Calculated properties

- Hg₂GeTe₄ in I4̄, -3% biaxial strain in the (100) plane, other dimensions held: r²SCAN energy relative to the unstrained cell 13.27 meV/atom, mean in-plane stress, positive in tension -2.217 GPa
- Y₂Fe₃RuGe₄ in C222: GGA-PBEsol density 7.662 g/cm³, mean distance to the nearest neighbour 2.465 Å, lattice constant a 5.676 Å, lattice constant b 9.901 Å, lattice constant c 5.684 Å, mean distance from the Ru site to its 4 nearest neighbours 2.390 Å
- SrCuSF in P4/nmm: HSE lattice constant a 3.959 Å, lattice constant c 8.686 Å, density 4.933 g/cm³, mean distance to the nearest neighbour 2.445 Å, shortest distance from Cu to its first shell of neighbours 2.427 Å, longest distance from Cu to its first shell of neighbours 2.427 Å; vs measured: a = 3.957, c = 8.66 Å (diffraction)
- Mn₄CoIr₃ in I4/mmm: MACE-MPA-0 (machine-learned potential) (remark: without LO-TO splitting) highest zone-center phonon frequency 291 cm-1